{"formula": "B2 CoFe", "lab value": "saturation moment per atom 2.5 μB (0 K)", "xc": "PBE", "magnetic moment per atom [μB/atom]": 2.26}
{"formula": "trigonal AuCdSn₂", "sg": "P3̄m1", "case": "(101̄0) surface plane, film thickness 11.7 Å", "xc": "PET-MAD-S 1.6 (machine-learned potential)", "surface energy [J m-2]": 0.64}
{"formula": "rhombohedral ordered Hg₀.₅Zn₀.₅Se", "sg": "R3m", "case": "(112̄0) surface plane, film thickness 4.1 Å", "xc": "LDA", "valence band maximum below the vacuum level [eV]": 5.64}
{"formula": "rhombohedral germanium monotelluride", "case": "(112̄0) surface plane, film thickness 10.6 Å", "lab value": "GeTe (R3m): electron affinity 4.2 eV (2e+20 carriers per cm³, from Al-Al2O3-GeTe junction, tunnelling)", "xc": "MS2", "electron affinity [eV]": 4.31}
{"formula": "silicon nitride (Si₃N₄)", "case": "(0001) thin film, ca. 7 Å thick", "xc": "PBE+D3(BJ)", "computed bandgap energy [eV]": 1.95}
{"formula": "α-cristobalite silicon dioxide", "case": "(100) surface plane, film thickness 12.7 Å", "lab value": "SiO2 (amorphous): mean surface energy 0.259 J/m² (296 K, surface in air, HF solution calorimetry)", "xc": "non-SCC DFTB (tight binding)", "surface energy [J m-2]": 1.11}
{"formula": "ZrSnSi2O8", "sg": "I-4m2", "xc": "PBE", "reciprocal of the direction-averaged inverse hole effective mass [mₑ]": 2.389}
{"formula": "CdZn2O3", "sg": "Imm2", "xc": "SevenNet-l3i5+D3(BJ) (machine-learned potential)", "ΔHf [eV/atom]": -1.29}
{"formula": "MnP-type nickel germanide", "case": "(010) surface plane, film thickness 5.2 Å", "xc": "PBEsol", "average DOS within approximately ±0.4 eV of the Fermi level [states/eV per atom]": 0.567}
{"formula": "InGaAlSb3", "sg": "Pm", "xc": "r2SCAN", "mean interatomic distance between antimony and its 4 nearest neighbouring atoms [angstrom]": 2.725}
{"formula": "NaBaP", "sg": "P-62m", "case": "(10-10) surface, 13.6 Å film", "xc": "PBE", "valence band maximum below the vacuum level [eV]": 2.37}
{"formula": "monoclinic GeIrPtSi", "sg": "P2₁/m", "xc": "PET-OMat-S (machine-learned potential)", "bulk modulus B [GPa]": 177}
{"formula": "tetragonal BLaNNi", "sg": "P4/nmm", "case": "(001) surface plane, film thickness 14.9 Å", "xc": "PBE", "work function Φ [eV]": 2.25}
{"formula": "rhombohedral CSi₃", "sg": "R3m", "case": "(112̄0) surface plane, film thickness 8.5 Å", "xc": "r2SCAN", "computed bandgap energy [eV]": 0.00}
{"formula": "alpha-lithium metaaluminate", "case": "lead incorporated on the aluminum sublattice (Pb_Al), -0.75% biaxial strain in the (0001) plane (cubic {111}), 1 in 7 substituted", "xc": "HSE06@PBE", "remark": "doubtful", "computed widest DOS gap near the Fermi level EF [eV]": 3.256}
{"formula": "Ga2AlInO6", "sg": "R3", "xc": "LDA", "remark": "doubtful: it includes the strain energy of another functional's geometry", "ΔHf [eV/atom]": -2.38}
{"formula": "trigonal Pb₆S₅Se", "sg": "P3̄m1", "case": "copper incorporated on the lead sublattice (Cu_Pb) (site 3 of 3), x_Cu = 16.7%", "xc": "PBE", "mean distance between the dopant and its 6 nearest neighbours [angstrom]": 2.867, "change in cell volume per atom [%]": -4.458}
{"formula": "trigonal Al₅As₆Ga", "sg": "P3m1", "case": "zinc incorporated on the aluminum sublattice (Zn_Al) (site 4 of 5), sublattice concentration 1/15", "xc": "vdW-DF", "computed widest DOS gap near the Fermi level EF [eV]": 1.083, "computed E_LUMO − E_HOMO [eV]": 0.000}
{"formula": "orthorhombic Ge₄HfSi₄TaTi₂", "sg": "C222", "xc": "WC", "remark": "doubtful: it includes the strain energy of another functional's geometry", "mixing energy relative to HfTiGe₂Si₂ and TaTiGe₂Si₂ in the F222 structure [meV per atom]": -5.646}
{"formula": "orthorhombic GeNi₃Si₂", "sg": "Pmmn", "xc": "MACE-MPA-0 (machine-learned potential)", "ΔHf [eV/atom]": -0.35}
{"formula": "rhombohedral BiSSbTe₂", "sg": "R3m", "case": "free-standing 2D crystal, N = 2 layers", "xc": "r2SCAN+rVV10", "computed Eg (direct) [eV]": 0.722}
{"formula": "pyrite-type platinum diantimonide", "sg": "Pa3̄", "case": "bismuth incorporated on the antimony sublattice (Bi_Sb), x_Bi = 12.5%", "xc": "r2SCAN", "lattice constant a [angstrom]": 6.536, "mean distance between the dopant and its 4 nearest neighbours [angstrom]": 2.796, "change in cell volume per atom [%]": 1.575}
{"formula": "WSSe", "sg": "P-3m1", "case": "sheet, 3 layers", "lab value": "WSSe (P3m1): optical gap 1.89 eV (film, 1 layer, 4 K, reflectance contrast and photoluminescence)", "xc": "HSE06@PBE", "computed bandgap energy [eV]": 1.38}
{"formula": "Ga2AlPAs2", "sg": "Imm2", "case": "neutral Ga-on-Al antisite, 30-atom cell, from the pure elements", "xc": "AM05", "remark": "doubtful: it includes the strain energy of another functional's geometry", "formation energy [eV]": 0.19}
{"formula": "RuCoAl", "sg": "I4mm", "xc": "MACE-MPA-0 (machine-learned potential)", "elastic stiffness coefficient c44 [GPa]": 127.5, "Poisson's ratio (Voigt–Reuss–Hill average)": 0.279, "polycrystalline longitudinal sound velocity [km s⁻¹]": 5.590, "isotropic aggregate VS [km s⁻¹]": 3.094, "Debye temperature (elastic) [K]": 442.6}
{"formula": "Ga4AlP5", "sg": "Imm2", "case": "(100) surface, 7.8 Å film", "xc": "revPBE", "remark": "doubtful: the k-points may have missed a band edge, or a crossing of bands", "electron affinity [eV]": 3.99}
{"formula": "orthorhombic ordered W₀.₅Mo₀.₅S₂", "sg": "Pmmn", "case": "free-standing 2D crystal, 1 ML", "xc": "PBE+D3(BJ)", "average nearest-neighbor distance [angstrom]": 2.405, "out-of-plane distance between the outermost atoms [angstrom]": 3.143, "lattice constant a [angstrom]": 3.156, "cell parameter along the b axis [angstrom]": 5.468}
{"formula": "Al3As2Sb", "sg": "P3m1", "case": "(11-20) surface, 4.2 Å film", "xc": "PBE", "computed bandgap energy [eV]": 1.76}
{"formula": "ordered Sn₀.₅Ge₀.₅C", "case": "free-standing 2D crystal", "xc": "PBE", "electron affinity [eV]": 2.97}
{"formula": "trigonal ordered Hf₀.₂₅Zr₀.₇₅Se₂", "sg": "P3̄m1", "case": "free-standing 2D crystal, N = 3 layers", "xc": "HSE06@PBE", "valence band maximum below the vacuum level [eV]": 5.91}
{"formula": "orthorhombic indium monoselenide (InSe)", "sg": "Pnnm", "lab value": "InSe (phase not stated): formation enthalpy -28.2 kcal/mol, or -0.611 eV/atom (298 K, combustion calorimetry)", "xc": "r2SCAN+D3(BJ)", "ΔHf [eV/atom]": -0.65}
{"formula": "hexagonal Cu₂Th", "sg": "P6/mmm", "lab value": "volume 19.02 Å³/atom (diffraction)", "xc": "PET-MAD-S 1.6 (machine-learned potential)", "mean atomic volume [Å^3/atom]": 19.7}